When SiC in R-3m, #166 is calculated with PET-OMAD-S (machine-learned potential) (remark: without LO-TO splitting), the highest optical phonon frequency at Γ is 951 1/cm. When SiC (3C (zinc blende), F-43m) is measured, the highest zone-centre phonon is 797.5 cm⁻¹ (292 K, FTIR reflectance). When Ru3Cu3Al2 in R-3m is calculated with PET-OMat-S (machine-learned potential) (remark: without LO-TO splitting), the highest optical phonon frequency at Γ is 298 1/cm. We ran WC on ordered Hg0.5Zn0.5S in P63mc, #186 (remark: without LO-TO splitting) and found that its highest optical phonon frequency at Γ is 340 1/cm. When Y3ScIn4B4N12 in P3m1 is calculated with PBEsol (remark: without LO-TO splitting), the highest optical phonon frequency at Γ is 1088 1/cm. We ran SevenNet-l3i5+D3(BJ) (machine-learned potential) on La2Ti2O7 in Cmc21 (-1.5% biaxial strain in the (010) plane) (remark: without LO-TO splitting) and found that its highest optical phonon frequency at Γ is 796 1/cm. When barium aluminum tantalum oxide (Ba2AlTaO6) in P4/mmm, #123 is calculated with MACE-MPA-0 (machine-learned potential) (remark: without LO-TO splitting), the highest optical phonon frequency at Γ is 657 1/cm. When antiferrodistortive SrTiO3 is calculated with PBEsol (remark: without LO-TO splitting), the highest optical phonon frequency at Γ is 819 1/cm. Experimentally, SrTiO3 (cubic perovskite, Pm-3m) has a highest zone-centre phonon of 546.1 cm⁻¹ (single crystal, 300 K, FTIR reflectivity). When ordered Ge0.625Si0.375 in P3m1, #156 (-3.6% uniaxial deformation along [0001]) is calculated with PBEsol (remark: without LO-TO splitting), the highest optical phonon frequency at Γ is 477 1/cm. When ordered AlAs0.5Sb0.5 in P3m1, #156 is calculated with PBEsol (remark: without LO-TO splitting), the highest optical phonon frequency at Γ is 354 1/cm. We ran PBEsol on γ-CuBr in F-43m (+3% biaxial strain in the (001) plane) (remark: without LO-TO splitting) and found that its highest optical phonon frequency at Γ is 143 1/cm. As measured, unstrained CuBr (F-43m) has a highest zone-centre phonon of 138 cm⁻¹ (single crystal, 80 K, Raman). When aluminum tungsten carbide (Al4WC5) in R-3m, #166 is calculated with MACE-MPA-0 (machine-learned potential) (remark: without LO-TO splitting), the highest optical phonon frequency at Γ is 574 1/cm. When ordered Mg0.5Cd0.5In2O4 in F-43m, #216 is calculated with SevenNet-l3i5 (machine-learned potential) (remark: without LO-TO splitting), the highest optical phonon frequency at Γ is 586 1/cm. When Ge8SSe3Te4 in C2/m is calculated with PET-MAD-S 1.6 (machine-learned potential) (remark: without LO-TO splitting), the highest optical phonon frequency at Γ is 176 1/cm. When ordered Mg0.2Zn0.8Se in R3m, #160 is calculated with SevenNet-l3i5 (machine-learned potential) (remark: without LO-TO splitting), the highest optical phonon frequency at Γ is 301 1/cm. When InGaO3 II is calculated with PBEsol (remark: without LO-TO splitting), the highest optical phonon frequency at Γ is 648 1/cm. When Ge5Si in P-3m1, #164 (under biaxial strain of -3% in the (0001) plane) is calculated with GFN1-xTB (tight binding) (remark: without LO-TO splitting), the highest optical phonon frequency at Γ is 348 1/cm. When rutile SnO2 (under biaxial strain of -0.8% in the (001) plane) is calculated with PBEsol (remark: without LO-TO splitting), the highest optical phonon frequency at Γ is 747 1/cm. Experiment gives unstrained SnO2 (P42/mnm) a highest zone-centre phonon of 781 cm⁻¹ (Raman). When rocksalt AgBr is calculated with WC (remark: without LO-TO splitting), the highest optical phonon frequency at Γ is 90 1/cm. As measured, it has a highest zone-centre phonon of 79 cm⁻¹ (290 K, far-infrared reflection). When a two-dimensional crystal of gallium telluride (GaTe) (strained +0.8% along both in-plane axes) is calculated with LDA (remark: without LO-TO splitting), the highest optical phonon frequency at Γ is 290 1/cm. When Co2Pd in P-3m1 (-3% biaxial strain in the (0001) plane) is calculated with MEAM (force field) (remark: without LO-TO splitting), the highest optical phonon frequency at Γ is 293 1/cm. When ordered Sc0.25In0.75N in Pm-3m, #221 (+2.4% uniaxial deformation along [111]) is calculated with PBE (remark: without LO-TO splitting), the highest optical phonon frequency at Γ is 460 1/cm. We ran PBEsol on ordered Cd0.5Zn0.5S in P3m1, #156 (remark: without LO-TO splitting) and found that its highest optical phonon frequency at Γ is 324 1/cm. We ran revPBE on tetragonal WSi2 in I4/mmm (-1.5% biaxial strain in the (100) plane, other dimensions held) (remark: without LO-TO splitting) and found that its highest optical phonon frequency at Γ is 465 1/cm. In experiments on WSi2 (I4/mmm), the highest zone-centre phonon is 450 cm⁻¹ (film, Raman scattering). When L12 Pd3Au in Pm-3m, #221 (under biaxial strain of +2% in the (110) plane) is calculated with PBEsol (remark: without LO-TO splitting), the highest optical phonon frequency at Γ is 208 1/cm.